Calculated properties

## rutile GeO2 (P42/mnm)
DFT-HSE06 results
theoretical VBM–CBM gap: 3.74 eV
measured: band gap = 4.68 eV (rutile, 10 K, optical absorption)

## NaAgF2 (P63/mmc)
DFT-PBEsol results
K0: 62 GPa